NbW$_{3}$Te$_{8}$ [Pmm2] | r2SCAN (remark: doubtful) | density of states within about 0.4 eV of the Fermi level 0.283 states/eV per atom
gamma-Si$_{3}$N$_{4}$ | PBE | shear modulus (Hill average) 248.6 GPa | Young's modulus (Hill average) 581.6 GPa | energy relative to the P63/m structure 147.2 meV/atom [observed: shear modulus = 247.5 GPa (cubic spinel (gamma), ceramic, Brillouin scattering), Young's modulus = 583.8 GPa (cubic spinel (gamma), ceramic, Brillouin scattering)]
Pb$_{2}$TiTaO$_{6}$ [P4/mmm], under uniaxial strain of +1% in the [100] direction, other dimensions fixed | TPSS (remark: doubtful) | largest spin moment on one atom 0.447 μB
PdCu3As2 [P-4m2] | LDA | formation energy -0.06 eV/atom
Fe$_{6}$GaSn [P4/mmm], +2.25% [100]/[001] shear strain | LDA | magnetic moment 1.71 μB/atom
Zn$_{7}$S$_{4}$Se$_{3}$ [R3m] | PBEsol | hole mass (harmonic mean over directions) 0.357 m_e
Ag$_{2}$VF$_{6}$ [P$\bar{3}$m1] | PBE+D3(BJ) | density 3.674 g/cm³ | mean distance to the nearest neighbour 1.946 Å | lattice constant a 6.515 Å | lattice constant c 4.680 Å | mean distance from the Ag site to its 3 nearest neighbours 2.229 Å
CaMn$_{4}$O$_{8}$ [R$\bar{3}$m] | PBEsol | volume 11.6 Å³/atom